First-principles data

When Bi1 Sb1 Se2 Te1 (R3m) is calculated with B3LYP, the computed band gap is 1.0 eV. When Bi1 Sb1 Se2 Te1 (phase not stated) is measured, the band gap is 0.3 eV (single crystal, approximate, bulk gap of topological insulator).

We ran DFT (PBEsol) on Cd1 O6 Sn2 Zn1 (R3) (+1.5% uniaxial strain along [0001]) and found that its computed band gap is 1.3 eV.

We ran r2SCAN+D3(BJ) on C1 Ge1 Pb1 S1 (P3m1) (-0.5% biaxial strain in the (0001) plane) (remark: doubtful) and found that its density of states within about 0.2 eV of the Fermi level is 0.065 states/eV per atom.

We ran DFT (PBEsol) on Pt1 Ru3 (Pmm2) (+0.8% uniaxial strain along [010]) and found that its density of states within about 0.2 eV of the Fermi level is 1.079 states/eV per atom, its mean Fermi velocity is 3.891 10⁵ m/s, its energy relative to the unstrained cell is 1.288 meV/atom and its uniaxial stress, positive in tension is 3.953 GPa.

When Ga3AlO6 (R3) is calculated with DFT (PBEsol), the mean electron mass is 0.27 m_e.

When Ba1 Cd2 Sb2 (Cmc21) is calculated with PBE+D3, the energy of formation is -0.5 eV/atom.

When Ir5CoSi2Ge (Pm) is calculated with DFT (PBEsol), the density of states within about 0.2 eV of the Fermi level is 0.785 states/eV per atom, the spin polarisation near the Fermi level is 1.31 % and the largest spin moment on one atom is 0.886 μB.

When alpha-rhodium sesquioxide (at 1.5 GPa) is calculated with vdW-DF2, the computed band gap is 0.8 eV. In experiments on Rh2O3 (I, R-3c) at ambient pressure, the band gap is 1.4 eV.

We ran B3LYP on Al3As2Sb (I-4m2) (+2% biaxial strain in the (001) plane, other dimensions held) and found that its computed smallest direct gap is 2.220 eV.

When Al1 Bi2 Ga1 (P3m1) (on the lattice of GaAlSb2) is calculated with MACE-MPA-0 (machine-learned potential), the bulk modulus is 75 GPa.

We ran optB88-vdW on boron antimonide (BSb) (P63/mmc) and found that its volume is 24 Å³/atom.

When WS2 (P63/mmc) (-0.5% biaxial strain in the (0001) plane) is calculated with GW (G0W0@LDA), the computed band gap is 1.4 eV. When WS2 (layered van der Waals crystal, P63/mmc) is measured, the band gap is 1.4 eV (300 K, ionic liquid-gated ambipolar transistor transfer curves).